DFT results

When Ga2 N4 Ti1 Zn1 (Pc) is calculated with DD-r²SCANH with spin-orbit coupling, the computed band gap is 4.62 eV.
When MgAgAs-type LuAuSn is calculated with DFT-r2SCAN, the computed band gap is 0.07 eV.
We ran DFT-HSE06 on C2 O2 Rb1 (P4/mmm) and found that its computed band gap is 3.56 eV.
We ran DFT-r2SCAN on RbZn4As2P (P4/mmm) and found that its computed band gap is 0.16 eV.
When Cs2 O4 Tl1 V1 (Imm2) is calculated with DFT-r2SCAN, the computed band gap is 3.84 eV.
We ran DFT-HSE06 on Al2 Ga1 Rb1 Te5 (Cm) and found that its computed band gap is 1.53 eV.
When SnI2O6F2 (P21) is calculated with DFT-HSE06, the computed band gap is 4.98 eV. When SnI2O6F2 (P21) is measured, the band gap is 4.08 eV.
We ran DFT-r2SCAN on Fe1 Li4 Sb2 (Cm) and found that its computed band gap is 0.51 eV.
When Na1 Sb1 Te2 (Fd-3m) is calculated with DFT-HSE06, the computed band gap is 1.32 eV. In the lab, Na1 Sb1 Te2 (alloy, Fm-3m) shows a band gap of 0.47 eV.
When P2 Pb2 Sr1 (R-3m) is calculated with DFT-r2SCAN, the computed band gap is 0.28 eV.
When CuNH2 (Cmcm) is calculated with DFT-HSE06, the computed band gap is 2.96 eV.
We ran DFT-HSE06 on Cd1 Ge1 N2 (I-42d) and found that its computed band gap is 2.05 eV.